KMo2SbO8 [P-1, #2] by DFT-r2SCAN -> atomic volume 15.5 Å^3/atom
Cs6HoS4 [P63mc] by r2SCAN+rVV10 -> atomic volume 40.6 Å^3/atom
ReSi2O3(PO4)3 [P-1, #2] by DFT-r2SCAN -> atomic volume 13.4 Å^3/atom
CaAu3AlSn [C2/c, #15] by DFT-r2SCAN -> atomic volume 21.7 Å^3/atom
Ag2HgICl3 [Cm] by r2SCAN+rVV10 -> atomic volume 25.6 Å^3/atom
manganese diselenide [R-3m, #166] by r2SCAN+rVV10 -> atomic volume 21.5 Å^3/atom; vs lab value: MnSe2 (Pa-3): volume = 22.02 Å³/atom (diffraction)
Ti6GaSb [Pm-3, #200] by DFT-r2SCAN -> atomic volume 17.0 Å^3/atom
Ag3BiF6 [P21/c, #14] by DFT-r2SCAN -> atomic volume 15.9 Å^3/atom
Sr5Pd2 [C2/c, #15] by DFT-r2SCAN -> atomic volume 37.1 Å^3/atom
antiperovskite Mn3RhN by DFT-r2SCAN -> atomic volume 12.1 Å^3/atom; vs lab value: volume = 12.21 Å³/atom (diffraction)
Ca3IrC4 [C2/m, #12] by DFT-r2SCAN -> atomic volume 16.1 Å^3/atom
SrMgIn2 [Cmcm, #63] by DFT-r2SCAN -> atomic volume 28.3 Å^3/atom
La3ZrAl8 [R3m, #160] by DFT-r2SCAN -> atomic volume 21.2 Å^3/atom
LaPmBr5 [P21/m] by r2SCAN+rVV10 -> atomic volume 30.9 Å^3/atom
CeEuAgTe2Se [Cmcm, #63] by r2SCAN+rVV10 -> atomic volume 29.1 Å^3/atom
SrMg5Ir2 [Immm, #71] by DFT-r2SCAN -> atomic volume 22.1 Å^3/atom
KSrSb [P4/nmm, #129] by r2SCAN+rVV10 -> atomic volume 43.2 Å^3/atom
Ag2CdIn2 [C2/m, #12] by DFT-r2SCAN -> atomic volume 21.9 Å^3/atom
AgV2(P2O7)2 [P-1] by r2SCAN+U -> atomic volume 12.2 Å^3/atom
La8GaAl7O24 [Pm-3m] by DFT-r2SCAN -> atomic volume 11.0 Å^3/atom
Sr3Mg7Au4 [C2/m, #12] by DFT-r2SCAN -> atomic volume 24.5 Å^3/atom
SrAu5In [I-4m2, #119] by DFT-r2SCAN -> atomic volume 20.8 Å^3/atom
Hf2Co2Ga [P4/mbm, #127] by DFT-r2SCAN -> atomic volume 15.8 Å^3/atom
La15In4Al [P4/mmm, #123] by DFT-r2SCAN -> atomic volume 32.4 Å^3/atom
ZrSeS [Pmn21, #31] by r2SCAN+rVV10 -> atomic volume 24.8 Å^3/atom
Cs4NaNp3O12 [I4/mmm] by r2SCAN+U -> atomic volume 17.3 Å^3/atom
Na2CaPd2O6 [C2/m] by DFT-r2SCAN -> atomic volume 12.6 Å^3/atom
Rb3Y2UTe6 [C2/m, #12] by r2SCAN+rVV10 -> atomic volume 37.6 Å^3/atom
C8H9N3O3 [P21, #4] by r2SCAN+rVV10 -> atomic volume 9.0 Å^3/atom; vs lab value: volume = 9.60 Å³/atom (173 K, diffraction)
C4H14Cl2N2O [C2/c, #15] by r2SCAN+rVV10 -> atomic volume 8.6 Å^3/atom; vs lab value: volume = 9.08 Å³/atom (297 K, diffraction)
Rb3Al2Bi3 [Cmcm] by r2SCAN+rVV10 -> atomic volume 38.8 Å^3/atom
Fe5Zn2Al [I4/mmm, #139] by DFT-r2SCAN -> atomic volume 12.4 Å^3/atom